PET-OMat-S (machine-learned potential) predicts that Sr₂PdAl (space group R3m) has a volume of 34.8 Å^3/atom.
BLYP gives LaZn₂HgSi (space group I4mm) an E_f of -0.45 eV/atom.
r2SCAN+SOC predicts that SrAg₂PbS₄ (space group I4̄2m) (uniaxial strain ε = -1.5% along [100]) has a density of electronic states g(E) within roughly 0.2 eV on either side of the Fermi level of 0.546 states/eV per atom.
LDA (VWN) predicts that LaNiAs (space group I4₁md) has a density of electronic states g(E) within roughly 0.2 eV on either side of the Fermi level of 0.561 states/eV per atom.
MACE-MPA-0+D3(BJ) (machine-learned potential) gives orthorhombic AgCNS (space group Pnnm) (-3% biaxial strain in the (001) plane) a volume of 19.9 Å^3/atom. In experiments on unstrained AgCNS (Pnnm), the volume is 20.16 Å³/atom (diffraction).
r²SCAN gives NiB4 (space group R-3m) (+1% biaxial strain in the (0001) plane) a lowest optical-branch frequency at the BZ center (negative for an imaginary mode) of 279.4 1/cm.
B3LYP gives KSbTe₂ (space group P4mm) a theoretical lowest direct band-gap energy E_dir of 1.071 eV.
PET-OMat-S (machine-learned potential) gives Pd5Ni (space group P4/mmm) (remark: without LO-TO splitting) a highest phonon wavenumber at q = 0 (without LO–TO splitting) of 231 1/cm.
r2SCAN+SOC predicts that Zn₃Si₂GeP₆ (space group C2) has an E_f of -0.32 eV/atom.
r2SCAN0+SOC gives LaSe₂ (space group Immm) ((010) biaxial strain, ε = +1.5%) a volume of 30.3 Å^3/atom.
HSE predicts that MgIrGa (space group I4mm) (-1% biaxial strain in the (001) plane) (remark: without LO-TO splitting) has a highest phonon wavenumber at q = 0 (without LO–TO splitting) of 328 1/cm.
r²SCAN predicts that AuAg (space group I4₁/amd) has a ρλ perpendicular to the c-axis of 10.67 10⁻¹⁶ Ω m² and a (ρλ)_c of 8.573 10⁻¹⁶ Ω m².
GGA-PBEsol gives NaLiZrF₆ (space group P312) a lowest optical-branch frequency at the BZ center (negative for an imaginary mode) of 100.1 1/cm, a direction-averaged optical dielectric constant of 2.109, a zero-frequency electronic refractive index (directional average) of 1.452 and a birefringence (n_e − n_o) of -0.046.
LDA gives GaVO₄ (space group Cmcm) a hole effective mass (harmonic mean over directions) of 1.718 mₑ.
r²SCAN gives CaAuZn2Sn (space group I4mm) (on the lattice of CaAuZn2Ge) (remark: without LO-TO splitting) a highest phonon wavenumber at q = 0 (without LO–TO splitting) of 219 1/cm.
LDA gives MgZnCdO3 (space group P1) (remark: doubtful: it includes the strain energy of another functional's geometry) an E_f of -1.95 eV/atom.